Simulation summary

* GaLiSiO4 in C2/m, monoclinic: DFT-PBEsol shortest O–X distance (X in the first shell) 1.616 Å, distance from O to its farthest first-shell neighbor 1.691 Å
* PtKRbI6 in F-43m, cubic, +1.5% uniaxial deformation along [111], cell otherwise fixed: DFT-PBEsol (remark: doubtful: the gap is so narrow that the bands may be inverted) hole effective mass m_h* harmonically averaged over directions 0.747 mₑ
* Ag5LaBa2O6 in C2/m, monoclinic: MACE-MPA-0 (machine-learned potential) bulk elastic modulus 72 GPa
* GaSiTaO6 in P4_2nm, tetragonal, at 7.5 GPa: HSE06@PBE theoretical lowest direct band-gap energy E_dir 4.414 eV
* ordered In0.5Al1.5O3 in R-3, rhombohedral: DFT-r2SCAN static k value 10.1
* TiAlNb5Ru7 in Amm2, +1% uniaxial strain along [010]: DFT-PBE distance from Nb to its farthest first-shell neighbor 3.351 Å, mean ε_trans -0.342 %
* PbEuTe2 in R-3m, rhombohedral: PET-OMat-S (machine-learned potential) ΔE_f -1.04 eV atom⁻¹
* TiZrPb2O6 in R3m, rhombohedral, +1.6% isotropic strain within the (0001) plane: WC electron effective mass 0.57 mₑ
* Ti4GeSi7 in C2, -3.6% uniaxial strain along [010]: PET-MAD-S 1.6 (machine-learned potential) total energy per atom referenced to zero strain 15.79 meV atom⁻¹, uniaxial stress (tension positive) -10.57 GPa
* M'-TaYO4 in P2/c, monoclinic, relaxed from P2/c: DFT-PBEsol V/N 12.1 Å^3/atom [experiment: volume = 12.21 Å³/atom (diffraction)]
* NiPdSi2 in Pmn2_1, orthorhombic: DFT (LDA) ΔE_f -0.57 eV atom⁻¹
* Li8WO6 in R-3: DFT-PBE V/N 8.7 Å^3/atom